rhombohedral BSi₂V [R3m]
functional: MACE-MPA-0 (machine-learned potential)
lowest ω_opt(Γ) (< 0 if imaginary): 167.6 cm-1

tetragonal AgCl₂Na [P4/mmm]
functional: DFT-PBE
ΔHf: -1.18 eV/atom

orthorhombic S₃TeZr₂ [Pmn2₁], -1% biaxial strain in the (010) plane
functional: DFT-PBE
remark: doubtful
average DOS within approximately ±0.4 eV of the Fermi level: 0.374 states/eV per atom

Fe4Co2PtNi [Amm2], -2.4% uniaxial strain along [100]
functional: DFT-PBEsol
magnetic moment: 1.87 Bohr magnetons per atom

trigonal Ag₃In [P-3m1]
functional: DFT-PBEsol
remark: without LO-TO splitting
highest Γ-point phonon frequency: 169 cm-1

Cu2CdSnS4 [I-42m], on the lattice of Cu2CdSnSe4
functional: PET-OMat-S+D3(BJ) (machine-learned potential)
lowest ω_opt(Γ) (< 0 if imaginary): 49.09 cm-1

trigonal Al₂NP [P3m1], +2.4% uniaxial strain along [1-100], other dimensions held
functional: PW91
remark: doubtful: the k-mesh, or the interpolation on it, may be too coarse; without LO-TO splitting
highest Γ-point phonon frequency: 620 cm-1

Si7Ge4Sn3 [Cm], +2.4% biaxial strain in the (010) plane
functional: GFN1-xTB (tight binding)
atomic volume: 25.2 Å³/atom

ZrTiI8 [P2]
functional: PET-OMAD-S+D3(BJ) (machine-learned potential)
remark: without LO-TO splitting
highest Γ-point phonon frequency: 264 cm-1

orthorhombic NiSiTi [Pnma], -3% uniaxial strain along [010]
functional: DFT-PBE
atomic volume: 13.1 Å³/atom
experiment: unstrained NiSiTi (Pnma): volume = 13.19 Å³/atom (diffraction)

Ba2BiTaO6 [Amm2]
functional: HSE06@PBE
theoretical direct band gap: 1.726 eV
experiment: Ba2BiTaO6 (R-3): band gap = 3.2 eV (film, 40 nm, optical absorption)

rhombohedral Cu₃F₆Mn [R-3]
functional: DFT-r2SCAN
magnetic moment: 0.10 Bohr magnetons per atom

hexagonal Ru₂Sc₃ [P6₃/m], on the lattice of Lu3Ru2
functional: DFT-r2SCAN
remark: doubtful
average DOS within approximately ±0.2 eV of the Fermi level: 0.521 states/eV per atom

trigonal AlLiS₂ [P3m1]
functional: DFT-PBEsol
theoretical bandgap: 1.51 eV

monoclinic In₂N₇Sc₅ [C2/m]
functional: SevenNet-0 (machine-learned potential)
Voigt–Reuss–Hill shear modulus: 92.89 GPa
Young's modulus E in the Hill approximation: 238.2 GPa

hexagonal MoN₂Zr [P-6]
functional: PET-OMat-S (machine-learned potential)
remark: without LO-TO splitting
highest Γ-point phonon frequency: 647 cm-1

rock-salt BaS [Fm-3m]
functional: DFT-r2SCAN
ΔHf: -2.43 eV/atom
experiment: formation enthalpy = -464 kJ/mol (298 K)

tetragonal FeO₆SnV [P4₂nm]
functional: PBE+U
magnetic moment: 0.00 Bohr magnetons per atom

wurtzite AlN
functional: DFT (LDA)
remark: without LO-TO splitting
highest Γ-point phonon frequency: 730 cm-1
experiment: AlN (F-43m): highest zone-centre phonon = 646 cm⁻¹ (film, infrared spectroscopic ellipsometry)

rhombohedral AlIn₃O₆ [R3], -1.6% uniaxial strain along [0001]
functional: HSE06@PBE
theoretical direct band gap: 3.249 eV

monoclinic GeSe₄Sn [P2₁/c], +1.6% uniaxial strain along [010]
functional: DFT (LDA)
atomic volume: 25.1 Å³/atom

Ta3W2C5 [I4/mmm]
functional: DFT-r2SCAN
average DOS within approximately ±0.2 eV of the Fermi level: 0.329 states/eV per atom

orthorhombic CuNi [Cmmm], at 9 GPa
functional: DFT-PBE
remark: doubtful
average DOS within approximately ±0.2 eV of the Fermi level: 0.856 states/eV per atom

orthorhombic HfO₅W [Pmn2₁], -1% uniaxial strain along [001]
functional: DFT-r2SCAN
me*: 0.81 mₑ